First-principles data

With r2SCAN+rVV10, we obtain for VScCa2O6 (I4/m, tetragonal) (+2% (001) biaxial strain, out-of-plane dimension fixed) an electron effective mass of 1.04 m_e.

Calculations on ZrPbO3 (Amm2, orthorhombic) (+2% (001) biaxial strain, out-of-plane dimension fixed) with PET-MAD-S 1.6 (machine-learned potential) yield an energy relative to the unstrained cell of 12.15 meV/atom and a mean in-plane stress, positive in tension of 6.359 GPa.

With DFT (PBE), we obtain for a two-dimensional (2D) nanosheet of ordered W0.5Mo0.5Te2 (isotropic in-plane strain of +1%) a work function of 4.4 eV.

Calculations on ordered In0.5Ga0.5S0.5Te0.25Se0.25 (P3, trigonal) with rev-vdW-DF2 (remark: doubtful: it includes the strain energy of another functional's geometry) yield an energy relative to the P31m order of -0.244 meV/atom.

Experimentally, unstrained ScN (Fm-3m) has a band gap of 0.9 eV. Calculations on ScN (P63mc) (on the lattice of GaN) with hybrid DFT (HSE06) yield a calculated band gap of 4.1 eV.

Calculations on 2H-CuInO2 (P63/mmc) (+3% uniaxial strain along [0001]) with DFT (PBE) yield an energy relative to the unstrained cell of 8.710 meV/atom and a uniaxial stress, positive in tension of 6.551 GPa.

With DFT (PBEsol), we obtain for AgLiTe (P4/nmm, tetragonal) a density of 6.662 g/cm³, a mean distance to the nearest neighbour of 2.832 Å, a lattice constant a of 4.208 Å, a lattice constant c of 6.824 Å and a mean distance from the Te site to its 9 nearest neighbours of 2.893 Å.

Experiment gives CsI (Pm-3m) a highest zone-centre phonon of 63.7 cm⁻¹ (give or take 1.7). Calculations on rock-salt CsI with DFT (PBEsol) (remark: without LO-TO splitting) yield a highest zone-center phonon of 62 cm-1.

Calculations on Al3B5As8 (Pm, monoclinic) (pressure: 1.5 GPa) with DFT (LDA) yield a density of states within about 0.4 eV of the Fermi level of 0.232 states/eV per atom.

Calculations on MgCaCl4 (C2/m, monoclinic) with PBE+D3(BJ) yield a lowest optical phonon at the zone centre (negative if imaginary) of 80.82 cm⁻¹.

With DFT (PBEsol), we obtain for AsTe (Fm-3m, cubic) (under biaxial strain of -1% in the (001) plane) a lowest optical phonon at the zone centre (negative if imaginary) of 153.9 cm⁻¹.

With BLYP, we obtain for VTaO5 (P2/m, monoclinic) (pressure: 15 GPa) an electron effective mass of 0.90 m_e.

With DFT (r2SCAN), we obtain for Ti2SiGe (P-6m2) (-1.6% biaxial strain in the (0001) plane) (remark: doubtful) a density of states within about 0.2 eV of the Fermi level of 0.349 states/eV per atom.

Calculations on CdZn4Te5 (I-4m2) with MACE-MPA-0 (machine-learned potential) yield a volume of 31 Å³/atom.

With rev-vdW-DF2, we obtain for AlCu2Ni (Cmmm, orthorhombic) (+3% (010) biaxial strain, out-of-plane dimension fixed) a density of states within about 0.2 eV of the Fermi level of 0.541 states/eV per atom and a mean Fermi velocity of 4.573 10⁵ m/s.

With revTPSS, we obtain for PbMgF6 (P4/mmm, tetragonal) a density of states within about 0.2 eV of the Fermi level of 0.327 states/eV per atom.

Experimentally, unstrained PtNa2O2 (Immm) has a volume of 13.71 Å³/atom (diffraction). Calculations on PtNa2O2 (Immm, orthorhombic) (uniaxially strained by +1% along [001]) with PET-OMAD-S (machine-learned potential) yield a volume of 14 Å³/atom.

With MACE-MPA-0+D3(BJ) (machine-learned potential), we obtain for ordered InGa0.5Al0.5O3 (Cm, monoclinic) (remark: without LO-TO splitting) a highest zone-center phonon of 741 cm-1.

Calculations on NbVO4 (Cmmm) (+0.75% uniaxial strain along [001]) with WC yield a calculated band gap of 0.0 eV.

With optB88-vdW, we obtain for HfBa2O4 (I4/mmm, tetragonal) a bulk modulus of 114 GPa.

Calculations on MnCdSSe (R3m, rhombohedral) (under biaxial strain of +2% in the (0001) plane) with DFT (PBEsol) yield a volume of 20 Å³/atom.

With r2SCAN+rVV10, we obtain for ZrBr (R-3m, rhombohedral) (remark: doubtful) a density of states within about 0.2 eV of the Fermi level of 0.171 states/eV per atom.

Calculations on CrTa4C5 (R-3m, rhombohedral) (under biaxial strain of -1.5% in the (10-10) plane) with PET-OMat-S (machine-learned potential) yield an energy relative to the unstrained cell of 8.181 meV/atom and a mean in-plane stress, positive in tension of -8.417 GPa.

With DFT (PBEsol), we obtain for In3P2As (P3m1, trigonal) a bulk modulus of 63 GPa.

With DFT (PBE), we obtain for Mg4Bi2O9 (P-3c1) (remark: without LO-TO splitting) a highest zone-center phonon of 596 cm-1.

With DFT (LDA), we obtain for InGa3O6 (Cm) (-3% biaxial strain in the (010) plane, other dimensions held) an electron effective mass of 0.22 m_e.

With hybrid DFT (HSE06), we obtain for scheelite-type TcKO4 a calculated band gap of 4.7 eV.

With DFT (PBEsol), we obtain for AlGa2P2As (P3m1, trigonal) a volume of 21 Å³/atom.

With GW (G0W0 from PBE), we obtain for AlBN2 (P3m1) a calculated smallest direct gap of 6.496 eV.

Calculations on InNa2ClBr2 (P3m1, trigonal) with PET-MAD-S 1.6 (machine-learned potential) yield a formation energy of -1.6 eV/atom.

With DFT (PBEsol), we obtain for Hf3Si3N8 (R3, rhombohedral) a calculated band gap of 2.7 eV.

As measured, ZrBaO3 (Pm-3m) has a formation enthalpy of -423.2 kcal/mol (298 K). Calculations on cubic ZrBaO3 (relaxed from Pm-3m) with DFT (LDA) yield a formation energy of -3.7 eV/atom.